Calculated properties

Calculations on SrLaNi2Sb2 (space group P-3m1) with r2SCAN (remark: metallic, and in good metals electrons carry most of the heat) yield a K/G of 2.24, a longitudinal elastic wave velocity (v_l) of 4.17 km s⁻¹, a S-wave velocity V_S of 2.21 km s⁻¹, a Debye velocity of 2.47 km s⁻¹, a Debye temperature T_D of 252 K and a minimum lattice contribution to the thermal conductivity of 0.56 W m-1 K-1. Calculations on SrMnF₄ (space group Cmcm, orthorhombic) with r2SCAN+U shifted to the HSE06 gap yield a static refractive index n(0) of 1.46, an optical permittivity ε_opt of 2.14, an index of refraction n for 589 nm light of 1.47, a Δn(λ → ∞) of 0.007, a Δn(589 nm) of 0.008 and an Abbe number V_d of 74. With r2SCAN+U, we obtain for Na₂AgCuCl₅ (space group Cmc2₁, orthorhombic) an average QTAIM atomic volume of Na of 10.0 Å³, an average QTAIM atomic volume of Ag of 18.7 Å³, an average QTAIM atomic volume of Cu of 13.6 Å³ and an average QTAIM atomic volume of Cl of 30.9 Å³. With r2SCAN+U, we obtain for Li₄AlCrO₆ (space group C2, monoclinic) a DOS effective mass m_d* of the conduction band of 7.6 m0, a N_c at 300 K of 5.3e+20 cm^-3, a CB1–CB2 separation within the CBM spin channel of 0.05 eV, an energy separation to the opposite-spin conduction band minimum of 1.00 eV, a hole mass of 3.2 m0 and a hole density-of-states effective mass of 3.0 m0. Calculations on BaY(BO₃)₂ (space group R3̄, rhombohedral) with r2SCAN yield an absorptive part of the interband relative permittivity at 3 eV of 0.00 and an absorptive part of the interband relative permittivity at 5 eV of 0.10. With r2SCAN shifted to the HSE06 gap, we obtain for Dy₄GaSbS₉ (space group Aea2, orthorhombic) (remark: 4f levels left out) an optical absorption edge at 1 μm⁻¹ (direct transitions only) of 3.20 eV, a calculated blueshift of the absorption onset from the bandgap of 0.06 eV, an optical absorption edge at 10 μm⁻¹ (direct transitions only) of 3.38 eV, a direct absorption coefficient at 589 nm of 0.00 per μm and a theoretical maximum power conversion efficiency of a 0.5 μm thick solar cell from direct absorption of 2.8 %. With r2SCAN, we obtain for Mg₃Ag₂Au (space group P4/mmm, tetragonal) a calculated bandgap of 0.00 eV. With r2SCAN, we obtain for Sr₂Ga₂SiO₇ (space group P2₁, monoclinic) a m_e*[010] of 0.41 m0, an electron effective mass at 4° from c* of 0.42 m0 and a m_e* at 4° from a of 0.46 m0. With r2SCAN+rVV10, we obtain for YAuGeTe₃ (space group Cmcm, orthorhombic) a ρλ along the worst axis of 159 ×10⁻¹⁶ Ω m². With r2SCAN, we obtain for CaMg₂Pd₉ (space group P4/mmm, tetragonal) an absorptive part of the interband relative permittivity at 0.5 eV of 65, an absorptive part of the interband relative permittivity at 0.75 eV of 43, an absorptive part of the interband relative permittivity at 1 eV of 32, an absorptive part of the interband relative permittivity at 1.25 eV of 25, an absorptive part of the interband relative permittivity at 1.5 eV of 19 and an absorptive part of the interband relative permittivity at 2 eV of 16. Calculations on La₂Rh₂Ga (space group Cmce, orthorhombic) with r2SCAN yield a CIELAB lightness of 77, a CIELAB a* of 0.00, a CIELAB yellow-blue coordinate b* of 0.00 and a C*_ab of 1. Calculations on Y₃P₂Te (space group P3̄m1, trigonal) with r2SCAN yield a bulk elastic modulus of 81 GPa. Calculations on CsZn₂CrI₈ (space group R3̄, rhombohedral) with r2SCAN+U+rVV10 yield a V_zz at the Cs nucleus of 5.28 ×10²¹ V/m², an asymmetry parameter of the electric field gradient at Cs of 0.00, a magnitude of the Cs quadrupole coupling constant of 0.438 MHz, a highest-frequency Cs NQR line of 0.094 MHz, a V_zz at the Zn nucleus of -2.86 ×10²¹ V/m² and an asymmetry parameter of the electric field gradient at Zn of 0.00. Calculations on La3InSn2 (space group Pnma) with r2SCAN yield a ΔE_f of -0.79 eV per atom. With r2SCAN shifted to the HSE06 gap with spin–orbit coupling, we obtain for Bi₂ScS₄Br (space group C2/m, monoclinic) a 589 nm refractive index for polarization 12° off the c-axis of 3.39, an index of refraction at 589 nm along a principal axis tilted 38° from a of 3.65 and a refractive index n_b at 589 nm of 3.78. Calculations on Ca₃AgAu₃ (space group Imm2, orthorhombic) with r2SCAN yield a ρλ along the worst axis of 24.4 ×10⁻¹⁶ Ω m². Calculations on NiAu₂Sb₆ (space group P3̄1m, trigonal) with r2SCAN+rVV10 yield an absorptive part of the interband relative permittivity at 0.5 eV of 120, an absorptive part of the interband relative permittivity at 0.75 eV of 71, an absorptive part of the interband relative permittivity at 1 eV of 59, an absorptive part of the interband relative permittivity at 1.25 eV of 47, an absorptive part of the interband relative permittivity at 1.5 eV of 44 and an absorptive part of the interband relative permittivity at 2 eV of 27. Calculations on GdNiCuSi₂ (space group I4̄m2, tetragonal) with r2SCAN yield a ΔE_f of -0.72 eV per atom. Calculations on lacunar spinel AlV₄S₈ (space group F4̄3m, cubic) with r2SCAN yield a V_zz at the Al nucleus of 0.00 ×10²¹ V/m², a V_zz at the V nucleus of -0.19 ×10²¹ V/m², an asymmetry parameter of the electric field gradient at V of 0.00, a magnitude of the V quadrupole coupling constant of 0.233 MHz and a highest-frequency V NQR line of 0.050 MHz. Calculations on Li(NH₃)₂Br (space group C2/c, monoclinic) with r2SCAN+rVV10 yield an energy above hull (E_hull) of 6 meV per atom, a cohesive energy of the solid of 3.33 eV per atom and a density of 1.75 g/cm3. Calculations on PbMo₆Se₈ (space group R3̄, rhombohedral) with r2SCAN yield an average imaginary part of the interband relative permittivity (800–2500 nm) of 5.8. With r2SCAN, we obtain for BaAu₁₂ (space group I4/mmm, tetragonal) a CIELAB lightness of 82, a CIELAB a* of 3, a CIELAB yellow-blue coordinate b* of 15 and a C*_ab of 15. With r2SCAN+U, we obtain for FrTlNiF₆ (space group Imma, orthorhombic) a DOS effective mass m_d* of the conduction band of 0.76 m0, a N_c at 300 K of 1.7e+19 cm^-3, a CB1–CB2 separation within the CBM spin channel of 1.52 eV, a hole mass of 5.6 m0, a hole density-of-states effective mass of 13 m0 and a valence band effective density of states N_v at 300 K of 1.2e+21 cm^-3. With r2SCAN, we obtain for Ca₅La (space group Amm2, orthorhombic) a ΔE_f of 0.02 eV per atom. Calculations on Ba6AsTe2Cl3 (space group C2/m) with r2SCAN+rVV10 yield a Te 5s orbital occupancy per atom of 1.8, a mean energy of the filled tellurium 5s states measured from the Fermi level of -11.76 eV, a Te 5p orbital occupancy per atom of 5.4, a mean energy of the filled tellurium 5p states measured from the Fermi level of -3.56 eV, a Cl 3p orbital occupancy per atom of 5.8 and a mean energy of the filled chlorine 3p states measured from the Fermi level of -6.56 eV. With r2SCAN+rVV10, we obtain for C₄H₁₀I₃NZr (space group P1̄, triclinic) a mean atomic volume of 14.6 A^3/atom. Measurements on C4H10I3NZr (P-1) find a volume of 15.13 Å³/atom (223 K, diffraction). With r2SCAN, we obtain for Ti₅AlSn₃ (space group P6₃/mcm, hexagonal) a density of states at the Fermi energy including spin-orbit interaction of 0.61 per eV per atom. Calculations on CaMg3Zn4 (space group Pmma) with r2SCAN yield a real part of the dielectric function at 633 nm of -24 and a dielectric loss factor ε″ at 633 nm wavelength of 16. Calculations on Y(CN₂)F (space group Cmcm, orthorhombic) with r2SCAN yield a DOS effective mass m_d* of the conduction band of 0.61 m0, a N_c at 300 K of 1.2e+19 cm^-3, a CB1–CB2 separation of 1.00 eV, a hole mass of 0.95 m0, a hole density-of-states effective mass of 1.2 m0 and a valence band effective density of states N_v at 300 K of 3.2e+19 cm^-3. Calculations on Pb₄Zr₂Ta₂O₁₃ (space group P1, triclinic) with r2SCAN with spin–orbit coupling yield a magnitude of the valence-band spin splitting of 4 meV, a spin-splitting coefficient α_VB of 0.12 eV Å, a conduction-band spin splitting of 2 meV and a SOC-induced spin-splitting parameter α (conduction band) of 0.14 eV Å. Calculations on recoil-free γ-ray resonance absorption by europium-151 in Ca₂EuCu₂O₄Cl₂ (space group I4/mmm, tetragonal) with r2SCAN yield an isomer shift (IS) at the Eu site relative to EuF₃ of -5.2 mm/s. Calculations on Cs2PaSnTe4 (space group P2/m) with r2SCAN+rVV10 yield a Pa–Te nearest-neighbor distance of 3.06 angstrom, a Sn–Te nearest-neighbor distance of 3.19 angstrom and a Cs–Te nearest-neighbor distance of 3.75 angstrom.